Computed values

Within PET-OMat-S+D3(BJ) (machine-learned potential), BiIn5Sb4 [R3m, no. 160] (remark: without LO-TO splitting) is found to have a maximum zone-center phonon frequency (no LO-TO splitting) of 175 1/cm.
Within r²SCAN, half-Heusler AuMgSn (external pressure of 6 GPa) is found to have a volume of 21 Å³ per atom. When AuMgSn (F-43m) at ambient pressure is measured, the volume is 21.95 Å³/atom (diffraction).
Within r²SCAN, CdMg3O8Zn4 [Pm, no. 6] is found to have a unit-cell parameter a of 5.238 Å, a cell parameter along the b axis of 6.622 Å, a lattice parameter c of 5.689 Å, a theoretical density of 4.837 g cm⁻³, an avg. NN distance rNN of 1.976 Å and a cell angle beta (conventional cell) of 90.01 deg.
GaN2Y [P3m1, no. 156] was studied in vdW-DF-cx (remark: doubtful), where its harmonic mean of the directional hole effective masses equals 1.711 m₀.
O9ReW2 [Cmmm, no. 65] (-0.75% axial strain in the [100] direction) was studied in GGA-PBE, where its energy relative to the unstrained structure equals 0.587 meV/atom and its stress along the uniaxial loading direction (positive for tension) equals -1.643 GPa.
Within LAK, MgO [P42/mnm] (-2% uniaxial strain along [001]) is found to have an average electron effective mass of 0.38 m₀.
Within GFN1-xTB (tight binding), Ge3Si2Sn [Cc, no. 9] ((001)-plane biaxial strain: +1.5%) is found to have a volume of 25 Å³ per atom.
Within WC, CrB-type AlHf [Cmcm, no. 63] (external pressure of 5 GPa) is found to have a computed bandgap of 0.0 eV.
Within r²SCAN, CrO6Os [P4/mbm, no. 127] is found to have a volume of 12 Å³ per atom.
Cd4SSeTe2 [Pm, no. 6] was studied in GGA-PBEsol, where its E_form equals -0.4 eV/atom.
Within revPBE, AuCoFePd [Pmmm, no. 47] (lattice fixed to that of FeCoPdNi) is found to have a total magnetic moment per atom of 1.2 μB per atom.
Within SevenNet-l3i5 (machine-learned potential), hexagonal Gd2O3 [P-3m1] is found to have a volume of 15 Å³ per atom. Experimentally, Gd2O3 (Ia-3) has a volume of 15.70 Å³/atom (diffraction).
Br4Cd3F2 [I4/mmm, no. 139] was studied in GGA-PBEsol (remark: doubtful: it includes the strain energy of another functional's geometry), where its E_form equals -1.2 eV/atom.
Within GGA-PBEsol, Co2Ir [I4/mmm, no. 139] (external pressure of 10 GPa) is found to have a change in cell volume of -3.349 %.
Within RPBE, cubic Laves phase HfZn2 is found to have a mean density of states in a window of roughly ±0.2 eV centred on EF of 1.181 states/eV per atom, a modulus of rigidity (Hill average) of 62.35 GPa, a Young's modulus (Voigt–Reuss–Hill average) of 155.9 GPa, an elastic stiffness c11 of 190.4 GPa, an elastic stiffness c12 of 60.91 GPa and an elastic stiffness c44 of 60.81 GPa.
A sheet of SnMoSe4 was studied in GGA-PBEsol, where its vacuum work function equals 5.4 eV.
Within LAK, SnSiO4 [F-43m] is found to have a volume of 22 Å³ per atom.
Within MACE-MPA-0 (machine-learned potential), O7Pb3Zr2 [I4/mmm, no. 139] (remark: without LO-TO splitting) is found to have a maximum zone-center phonon frequency (no LO-TO splitting) of 695 1/cm.
O6Sc2SiZn [I4/m, no. 87] (external pressure of 4 GPa) was studied in HSE06+D3(BJ), where its computed bandgap equals 3.7 eV.
C8GeSi7 [R3m, no. 160] ((0001)-plane biaxial strain: +0.8%) was studied in r2SCAN+rVV10, where its volume equals 11 Å³ per atom.
rock-salt YBi [Fm-3m] was studied in GGA-PBEsol, where its theoretical density equals 8.159 g cm⁻³, its avg. NN distance rNN equals 3.118 Å, its unit-cell parameter a equals 6.236 Å and its mean distance between the yttrium site and the 6 closest atoms equals 3.118 Å. Experiment gives it a = 6.261 Å.
Within GGA-PBEsol, O3W [Pm-3m, no. 221] (remark: without LO-TO splitting) is found to have a maximum zone-center phonon frequency (no LO-TO splitting) of 573 1/cm.
Al3B5Sb8 [Pm] was studied in PBE+D3(BJ), where its volume equals 21 Å³ per atom.
Within GGA-PBEsol, Ba2CaO9Ti3 [P4/mmm, no. 123] is found to have an E_form of -3.2 eV/atom.